HSE06 hybrid DFT run on InAlSe2 (space group I4/mcm) finished: calculated lowest direct bandgap = 0.32 eV
HSE06 hybrid DFT run on Al₂HfO₅ (space group Cmcm, #63) finished: calculated lowest direct bandgap = 6.82 eV, calculated electronic band gap Eg with SOC included = 6.82 eV
HSE06 hybrid DFT run on Ba₂TaO₅ (space group Pnma, #62) finished: calculated lowest direct bandgap = 2.25 eV
HSE06 hybrid DFT run on Tl₂Cu₂ZrTe₄ (space group C2/m, #12) finished: calculated lowest direct bandgap = 0.18 eV, calculated electronic band gap Eg with SOC included = 0.00 eV
HSE06 hybrid DFT run on Sn₂O₃ (space group P2₁/c, #14) finished: calculated lowest direct bandgap = 2.62 eV, calculated electronic band gap Eg with SOC included = 2.48 eV
HSE06 hybrid DFT run on Ca2GeO4 (space group Imma) finished: calculated lowest direct bandgap = 4.95 eV
HSE06 hybrid DFT run on Ba₂O(SeO₄) (space group P2₁/c, #14) finished: calculated lowest direct bandgap = 3.35 eV
HSE06 hybrid DFT run on MgAl₂O₄ spinel finished: calculated lowest direct bandgap = 7.22 eV, calculated density = 3.59 g/cm3, signed distance to the hull of all other phases (positive above) = -47 meV atom⁻¹ [measured: density 3.55 g/cm³ (spinel)]
HSEsol run on HgCdOSe (space group Pca2₁, #29) finished: calculated lowest direct bandgap = 0.26 eV, calculated density = 8.15 g/cm3, signed distance to the hull of all other phases (positive above) = 122 meV atom⁻¹
r2SCAN+U run on Ca2CoMoO6 (space group P21/c) finished: calculated lowest direct bandgap = 2.12 eV
HSE06+D3 run on Mg4Te3S (space group Pmm2) finished: calculated lowest direct bandgap = 2.78 eV, calculated electronic band gap Eg with SOC included = 2.59 eV, calculated density = 3.66 g/cm3, signed distance to the hull of all other phases (positive above) = 105 meV atom⁻¹
HSE06 hybrid DFT run on Ba2NbN3 (space group C2/c) finished: calculated lowest direct bandgap = 2.95 eV, calculated electronic band gap Eg with SOC included = 2.93 eV
HSE06 hybrid DFT run on KMgSb (space group P6₃/mmc, #194) finished: calculated lowest direct bandgap = 1.71 eV
r2SCANh run on hexagonal delafossite CuScO₂ finished: calculated lowest direct bandgap = 3.39 eV, calculated density = 4.60 g/cm3, signed distance to the hull of all other phases (positive above) = 0 meV atom⁻¹ [measured: CuScO2 (3-layer polytype, R-3m): optical gap 3.88 eV (powder, UV-vis absorption spectra)]
HSE06 hybrid DFT run on BaGa₂SiSe₆ (space group P1, #1) finished: calculated lowest direct bandgap = 3.21 eV, calculated electronic band gap Eg with SOC included = 2.96 eV [measured: BaGa2SiSe6 (alloy, R3): band gap 2.88 eV; BaGa2SiSe6 (trigonal, R3): band gap 2.88 eV]
HSE06 hybrid DFT run on tetragonal double perovskite Ba₂HoTaO₆ (remark: 4f levels left out) finished: calculated lowest direct bandgap = 5.06 eV
HSE06 hybrid DFT run on Ba₂ZnGe₂O₇ (space group P4̄2₁m, #113) finished: calculated lowest direct bandgap = 5.19 eV, calculated electronic band gap Eg with SOC included = 5.05 eV, calculated density = 5.06 g/cm3, signed distance to the hull of all other phases (positive above) = -20 meV atom⁻¹
HSE06 hybrid DFT run on AuInTe₂ (space group I4̄2d, #122) finished: calculated lowest direct bandgap = 0.05 eV
HSE06 hybrid DFT run on Ca₂ZnP₂ (space group Cmc2₁, #36) finished: calculated lowest direct bandgap = 2.00 eV
HSE06 hybrid DFT run on Ca₂VN₃ (space group C2/c, #15) finished: calculated lowest direct bandgap = 2.82 eV
HSE06 hybrid DFT run on ordered PbSe₀.₂₅S₀.₇₅ (space group R3̄m, #166) finished: calculated lowest direct bandgap = 0.85 eV, calculated electronic band gap Eg with SOC included = 0.33 eV
HSE06 hybrid DFT run on Lu₂ZrO₅ (space group Cmcm, #63) finished: calculated lowest direct bandgap = 5.95 eV, calculated electronic band gap Eg with SOC included = 5.76 eV, calculated density = 7.22 g/cm3, signed distance to the hull of all other phases (positive above) = 19 meV atom⁻¹
r2SCANh run on Li2Mn3Si3O10 (space group C2/c) finished: calculated lowest direct bandgap = 3.90 eV, calculated density = 3.52 g/cm3, signed distance to the hull of all other phases (positive above) = 20 meV atom⁻¹
HSE06 hybrid DFT run on CuCrP₂Se₆ (space group P2₁/c, #14) finished: calculated lowest direct bandgap = 1.96 eV
HSE06 hybrid DFT run on ferroelectric LiTaO₃ (space group R3c, #161) finished: calculated lowest direct bandgap = 5.49 eV [measured: smallest direct gap 4.9 eV (298 K)]
HSE06 hybrid DFT run on Ca₃Ga₂P₄ (space group C2/c, #15) finished: calculated lowest direct bandgap = 1.76 eV, calculated electronic band gap Eg with SOC included = 1.70 eV
HSE06 hybrid DFT run on CaCd2Te3 (space group Cc) finished: calculated lowest direct bandgap = 2.30 eV, calculated electronic band gap Eg with SOC included = 2.05 eV
HSE06 hybrid DFT run on Sn(PO₄)F (space group C2/c, #15) finished: calculated lowest direct bandgap = 5.05 eV, calculated electronic band gap Eg with SOC included = 5.06 eV
HSE06 hybrid DFT run on LaZn₃As₃ (space group Pnma, #62) finished: calculated lowest direct bandgap = 0.59 eV, calculated electronic band gap Eg with SOC included = 0.37 eV
HSE06 hybrid DFT run on CaCuVO4(OH) (space group P212121) finished: calculated lowest direct bandgap = 3.82 eV
HSE06 hybrid DFT run on BaSrTa₂O₇ (space group Immm, #71) finished: calculated lowest direct bandgap = 4.21 eV
HSE06 hybrid DFT run on Ba₂Cu₂ThS₅ (space group C2/m, #12) finished: calculated lowest direct bandgap = 1.76 eV, calculated electronic band gap Eg with SOC included = 1.65 eV [measured: band gap 1.86 eV (single crystal, single-crystal optical measurement)]